Computed values

| Formula | Space group | Case | observed | Method | Calculated band gap [eV] |
|---|---|---|---|---|---|
| tetragonal Al<sub>2</sub>GaN<sub>3</sub> | No. 119 | [001] axis strained uniaxially by -3% | Al2GaN3 (alloy, P63mc): band gap 4.87 eV (film, optical transmittance and reflectance) | HSE | 4.51 |
| cubic AlScSr<sub>2</sub>O<sub>6</sub> | No. 225 | - | - | HISS | 0.00 |
| rhombohedral AlTiBiLaO<sub>6</sub> | No. 146 | - | - | TPSS | 0.00 |
| rhombohedral CdB<sub>2</sub>SiO<sub>6</sub> | No. 148 | - | - | HSE | 6.11 |
| trigonal Sn<sub>3</sub>S<sub>5</sub>Se | No. 157 | +0.75% (0001) biaxial strain | - | TASK | 1.98 |
| hexagonal ordered Si<sub>0.5</sub>Ge<sub>0.5</sub> | No. 187 | +3.6% [0001]/[11-20] shear strain | Si0.5Ge0.5 (alloy, amorphous): optical gap 1.43 eV (film, hydrogenated a-Si,Ge:H, about 50 at.% Ge, magnetron sputtered, Tauc plot) | DFT-LDA | 0.19 |
| trigonal Y<sub>2</sub>SSeH<sub>2</sub> | No. 164 | - | - | SCAN | 2.42 |
| rhombohedral Cu<sub>3</sub>PtTa<sub>2</sub> | No. 166 | keeping the Ta<sub>2</sub>PtAl<sub>3</sub> lattice | - | HSE | 0.00 |
| zinc-blende ZnS | No. 216 | -3% biaxial strain parallel to (111), zero out-of-plane strain | unstrained ZnS (cubic, F-43m): band gap 3.68 eV (298 K) | HSE | 3.59 |
| monoclinic PbSnZn<sub>2</sub>Mg<sub>2</sub>O<sub>8</sub> | No. 12 | - | - | r²SCAN | 1.95 |
| tetragonal ZnCuAgSiSe<sub>4</sub> | No. 82 | +1% biaxial strain parallel to (100), zero out-of-plane strain | - | HSE | 1.38 |
| orthorhombic SnZnPAs | No. 24 | - | - | HSE12 | 1.43 |